| crystal | symmetry | system | theory | remark | result | experimental value |
|---|---|---|---|---|---|---|
| CdHg3Zn4Se8 | P3m1 | -1.6% biaxial strain in the (10-10) plane | DFT-HSE06 | - | volume 25.8 Å³ per atom | - |
| ZnMnF4 | P1 | - | DFT-r2SCAN | not the ground state | volume 12.1 Å³ per atom | - |
| SrN6 | P2_1/m | +1% uniaxial strain along [100] | DFT-r2SCAN | - | onset of strong absorption (10 per μm) 4.754 eV; reflectance at 589 nm 11.65 %; refractive index at 589 nm 2.037; extinction coefficient at 589 nm 0.000; refractive index at 193 nm 1.055; extinction coefficient at 193 nm 2.540 | - |
| PtC | R-3m | - | SevenNet-l3i5 (machine-learned potential) | doubtful: it includes the strain energy of another functional's geometry | formation energy 1.02 eV per atom | - |
| AuSrO2 | C2/m | -1.5% uniaxial strain along [010], other dimensions held | DFT-r2SCAN | doubtful | hole mass (harmonic mean over directions) 1.417 m_e | - |
| V2Co | I4/mcm | - | SevenNet-0 (machine-learned potential) | - | formation energy -0.10 eV per atom | - |
| InGa3P4 | P3m1 | - | MS2 | - | calculated smallest direct gap 1.312 eV | - |
| Al3Ga2As4Sb | Imm2 | - | AM05 | - | calculated band gap 0.71 eV | - |
| beta-PbO2 | P42/mnm | +3% biaxial strain in the (001) plane | DFT-PBEsol | - | volume 14.7 Å³ per atom | unstrained PbO2 (P42/mnm): volume 13.88 Å³/atom (diffraction) |
| C2N2O6S2 | C2/c | - | HSE06+D3(BJ) | - | calculated smallest direct gap 5.387 eV | - |
| VAlMg2O6 | R3 | - | DFT-HSE06 | - | calculated smallest direct gap 3.603 eV; hole mass (harmonic mean over directions) 1.355 m_e | - |
| CdAu3 | I4/mmm | - | DFT-PBEsol | - | volume 17.5 Å³ per atom | CdAu3 (P4/mmm): volume 17.46 Å³/atom (diffraction) |